Simulation summary

## AlWO₄ in P2₁/c, #14, (001) surface, 10.0 Å thick film
r²SCAN results
calculated bandgap: 0.00 eV

## NiIr₈ in I4/mmm, #139
HSE06 results
calculated bandgap: 0.00 eV

## SnPb₂Se₃ in C2/m, #12
HSE12 results
calculated bandgap: 0.44 eV
lab value: SnPb2Se3 (alloy, Fm-3m): band gap 0.1 eV (film, doped, 2 K, infrared Landau-level magneto-spectroscopy)

## ZnAg₂F₅ in Cmcm, #63, (001) surface, 15.9 Å thick film
HSE06 results
calculated bandgap: 0.00 eV

## PtIrGe₄, (110)-oriented film, ca. 8 Å thick, outermost iridium exchanged for cobalt
HSE06 results
calculated bandgap: 0.00 eV

## TaHfC₂ in P4/nmm, #129, (100) surface, 9.6 Å thick film
r²SCAN results
calculated bandgap: 0.00 eV

## Ni₄YbP₂ in P4₂/mnm, #136
HSE06 results
calculated bandgap: 0.00 eV
lab value: band gap 0 eV (metallic, no gap)

## Cd₄CsPAs₂ in P4/mmm, #123
r²SCAN results
calculated bandgap: 0.59 eV

## In₂IrBa in Cmcm, #63, (001) surface, 12.1 Å thick film
r2SCAN+SOC results
calculated bandgap: 0.00 eV

## ScLa₂Ge₂ in P4/mbm, #127
BEEF-vdW results
calculated bandgap: 0.00 eV

## NaCl-type tin monoselenide, (001) surface, 14.9 Å thick film
PBEsol results
remark: doubtful: the gap is so narrow that the bands may be crossed or inverted
calculated bandgap: 0.02 eV
lab value: bulk SnSe (orthorhombic layered (GeS type), Pnma): band gap 0.8 eV (single crystal, 300 K, optical reflectance)

## ordered Mg₀.₅Hg₀.₂₅Zn₀.₂₅Se in I4̄, #82
HSE06 results
calculated bandgap: 2.23 eV

## lithium superoxide (LiO₂) in Pbca, #61, (001) surface, 7.4 Å thick film
PBEsol+D3(BJ) results
calculated bandgap: 0.40 eV

## WMo3Se4Te4 in Cm
HSEsol results
calculated bandgap: 1.20 eV

## Co₉Nb₂Ta, (0001)-oriented film, slab thickness of about 12 Å, indexed in the ordered cell, Co atoms nearest the surface replaced with Pt
HSE06 results
calculated bandgap: 0.00 eV

## ordered KScTe₀.₅Se₀.₅S in Cm, #8
HSE06 results
calculated bandgap: 1.85 eV

## KNa2VO4 in I-42m, (100) surface, 5.7 Å film
HSE06 results
calculated bandgap: 4.93 eV

## RhLaCa₂ in Cmcm, #63, (110) surface, 11.2 Å thick film
HSE06 results
calculated bandgap: 0.00 eV

## CoRu₄Mo in P6̄m2, #187, (112̄0) surface, 4.0 Å thick film
HSE06 results
calculated bandgap: 0.00 eV

## AlLiRb₂H₆ in Fm3̄m, #225, (110) surface, 8.4 Å thick film
HISS results
calculated bandgap: 3.42 eV

## AgAu in Pmma, #51, (110) surface, 12.2 Å thick film
r²SCAN results
calculated bandgap: 0.00 eV

## TiCsSeS₂ in P1̄, #2
HSE06 results
calculated bandgap: 1.70 eV

## heterogenite-3R (HCoO₂), (101̄0) surface, 4.1 Å thick film
PBEsol results
calculated bandgap: 0.00 eV

## InCo₄O₈ in F4̄3m, #216, (001) surface, 4.1 Å thick film
PBEsol results
calculated bandgap: 0.00 eV

## GaNbF₆ in Fm3̄m, #225, (001) surface, 9.0 Å thick film
LDA results
calculated bandgap: 3.31 eV

## NiAs-type niobium monosulfide, (101̄0) surface, 14.1 Å thick film
r²SCAN results
calculated bandgap: 0.00 eV

## ordered Cd₀.₅Hg₀.₅S₀.₅Se₀.₅ in P3m1, #156, (112̄0) surface, 6.3 Å thick film
HSEsol results
calculated bandgap: 2.31 eV

## CaIr2SiGe in P4/nmm, (100) surface, 4.1 Å film
HSE06 results
calculated bandgap: 0.00 eV

## ordered Cs₀.₅Rb₀.₅Ag₃TeS in Cm, #8
HSE06 results
calculated bandgap: 2.64 eV

## ordered LiNbSe₁.₅S₀.₅ in P3m1, #156, (112̄0) surface, 8.6 Å thick film
HSE06 results
calculated bandgap: 0.43 eV

## dititanium carbide (Ti₂C) in P3̄m1, #164, (101̄0) surface, 10.5 Å thick film
HSE06 results
calculated bandgap: 0.00 eV

## WV₂ in P6₃/mmc, #194, (101̄0) surface, 4.2 Å thick film
PBEsol results
calculated bandgap: 0.00 eV